{"formula": "T′-La2CuO4", "sg": "I4/mmm", "case": "-1.5% biaxial strain in the (100) plane", "xc": "r2SCAN+SOC", "remark": "doubtful: the cell isn't fully relaxed", "density of states within about 0.2 eV of the Fermi level [states/eV per atom]": 0.109, "energy relative to the unstrained cell [meV/atom]": 4.876, "mean in-plane stress, positive in tension [GPa]": -3.699}
{"formula": "InAlO3", "sg": "P21/m", "xc": "r2SCANh", "computed band gap [eV]": 3.99}
{"formula": "monoclinic Hf₂N₂Se", "sg": "C2/m", "xc": "r2SCAN+D3(BJ)+SOC", "volume [Å³/atom]": 14.8}
{"formula": "cubic CaAgP", "sg": "F-43m", "xc": "M05-2X", "computed smallest direct gap [eV]": 2.957}
{"formula": "hexagonal AgCuFe₂O₄", "sg": "P-6m2", "xc": "HSE03", "remark": "doubtful: the run may have ended in a false, metastable or unconverged electronic or spin state", "volume [Å³/atom]": 10.7}
{"formula": "LiO", "sg": "P42/mnm", "xc": "MS2", "computed band gap [eV]": 3.74, "expt.": "LiO (P63/mmc): optical gap = 3.0 eV (powder, 295 K, UV/Vis diffuse reflectance)"}
{"formula": "cubic Zn₆HfO₈", "sg": "Fm-3m", "xc": "r2SCAN", "hole mass (harmonic mean over directions) [m_e]": 0.870}
{"formula": "trigonal SrIrRhSe₆", "sg": "P312", "xc": "LDA", "volume [Å³/atom]": 23.2}
{"formula": "trigonal Hf₂PtS₆", "sg": "P-3m1", "case": "+2% [11-20] uniaxial strain", "xc": "rVV10", "remark": "without LO-TO splitting", "highest zone-center phonon [cm-1]": 319}
{"formula": "YZrP2", "sg": "P4/mmm", "xc": "PBEsol", "resistivity times mean free path, ρλ (mean over directions) [10⁻¹⁶ Ω m²]": 14.28, "resistivity times mean free path, ρλ (in the basal plane) [10⁻¹⁶ Ω m²]": 14.85, "resistivity times mean free path, ρλ (along c) [10⁻¹⁶ Ω m²]": 13.26, "Poisson's ratio (Hill average)": 0.239, "longitudinal speed of sound in a polycrystal [km/s]": 6.516, "transverse speed of sound in a polycrystal [km/s]": 3.814}
{"formula": "rhombohedral W₃N₂", "sg": "R-3m", "xc": "PBEsol", "density of states within about 0.2 eV of the Fermi level [states/eV per atom]": 0.489}
{"formula": "cubic PdLiIn₂", "sg": "Fm-3m", "xc": "r2SCAN", "remark": "without LO-TO splitting", "highest zone-center phonon [cm-1]": 309}
{"formula": "monoclinic As₂SO₆", "sg": "C2/c", "xc": "LDA", "formation energy [eV/atom]": -1.37, "expt.": "As2SO6 (phase not stated): formation enthalpy = -1194.3 kJ/mol (298.15 K)"}
{"formula": "cubic LiLuRuH₆", "sg": "F-43m", "xc": "PBEsol", "electron effective mass [m_e]": 0.63}
{"formula": "orthorhombic CsK₃H₃Br", "sg": "Pmmm", "xc": "r2SCAN", "highest zone-centre vibration of the computed cell [cm⁻¹]": 687.8}
{"formula": "Sc6Sn2N", "sg": "P-3m1", "xc": "r2SCAN", "resistivity from phonons at 300 K (in the basal plane) [μΩ cm]": 77.86, "resistivity from phonons at 300 K (along c) [μΩ cm]": 103.2, "electron-phonon coupling constant λ": 0.476, "electrons' mean free path at 300 K [nm]": 2.268}
{"formula": "monoclinic ScAgS₂", "sg": "C2", "xc": "rVV10", "remark": "doubtful: it includes the strain energy of another functional's geometry", "formation energy [eV/atom]": -1.33}
{"formula": "tetragonal AgIn₃P₂Te₂", "sg": "P-4m2", "xc": "LDA", "lowest optical phonon at the zone centre (negative if imaginary) [cm⁻¹]": 27.88}
{"formula": "monoclinic MoWS₂Se₂", "sg": "Cm", "xc": "SCAN+rVV10", "remark": "doubtful: it includes the strain energy of another functional's geometry", "formation energy [eV/atom]": -0.78}
{"formula": "tetragonal NbRh₂Al₃", "sg": "P4/mmm", "case": "under biaxial strain of -2% in the (001) plane", "xc": "r2SCAN+rVV10", "volume [Å³/atom]": 14.1}
{"formula": "Ruddlesden-Popper Ba₂SnO₄", "case": "uniaxial ε_[100] = +4.5%, ε_⊥ = 0", "xc": "DD-r2SCANH", "computed band gap [eV]": 4.96}
{"formula": "orthorhombic PbLaAgSeTe₂", "sg": "Cmcm", "xc": "BLYP", "formation energy [eV/atom]": -0.91}
{"formula": "monoclinic Lu₄Te₃S₃", "sg": "Pm", "xc": "HSE06", "remark": "doubtful: the cell and its end members may not have kept one structure", "energy of mixing from Lu2Te3 and Lu2S3 in the P21/m structure [meV/atom]": 32.77}
{"formula": "trigonal Mg₃Zn₃S₄Te₂", "sg": "P3m1", "xc": "r2SCAN", "volume [Å³/atom]": 24.2}
{"formula": "cubic LiMgPtSn", "sg": "F-43m", "xc": "revTPSS", "volume [Å³/atom]": 16.5, "expt.": "volume = 16.36 Å³/atom (diffraction)"}
{"formula": "tetragonal B₂NP", "sg": "I-42d", "xc": "vdW-DF-cx", "volume [Å³/atom]": 8.7}
{"formula": "rhombohedral CsNbBr₆", "sg": "R-3m", "case": "in the CsNbCl₆ lattice", "xc": "r2SCAN", "lowest optical phonon at the zone centre (negative if imaginary) [cm⁻¹]": -36.70, "mean electronic relative permittivity": 5.155, "long-wavelength refractive index (mean over directions)": 2.271}
{"formula": "α-Ti", "xc": "PBEsol+SOC", "density of states within about 0.4 eV of the Fermi level [states/eV per atom]": 1.359}
{"formula": "orthorhombic Rb₄AuBr₃", "sg": "Cmmm", "xc": "GAM", "electron effective mass [m_e]": 0.58}
{"formula": "tetragonal HfTiMoZn", "sg": "P4mm", "xc": "PBEsol", "bulk modulus [GPa]": 138}
{"formula": "Ca2PSb2", "sg": "Immm", "xc": "MACE-MPA-0 (machine-learned potential)", "bulk modulus [GPa]": 49}
{"formula": "RaPbSO6", "sg": "P312", "xc": "r2SCAN", "lowest optical phonon at the zone centre (negative if imaginary) [cm⁻¹]": 70.41, "mean electronic relative permittivity": 3.927, "long-wavelength refractive index (mean over directions)": 1.982}